Crystal  Space group  Case  experiment  Theory  Volume [Å³ per atom]
tetragonal Ruddlesden-Popper Sr3Hf2O7  -  under uniaxial strain of -2% in the [110] direction  -  DFT-PBEsol  14.3
La3Ag3Si2Ge  #174  -0.5% equibiaxial strain in (0001)  -  PET-OMAD-S (machine-learned potential)  21.8
Sr2TiHfO6  P4mm  -  -  MACE-MPA-0 (machine-learned potential)  13.4
LiNbO3-type magnesium titanate  #161  -  MgTiO3 (R-3): volume 10.25 Å³/atom (diffraction)  SevenNet-0+D3(BJ) (machine-learned potential)  10.3
Ta2WMo2  #69  -1.5% equibiaxial strain in (001)  -  EAM (force field)  16.3
PbSiS3  R3c  -  -  DFT-PBEsol  26.7
HfVO4  #7  -3% equibiaxial strain in (001)  -  DFT (r2SCAN)  10.2
Cs2AuSbI6  P4/mmm  -  -  DFT (r2SCAN)  43.4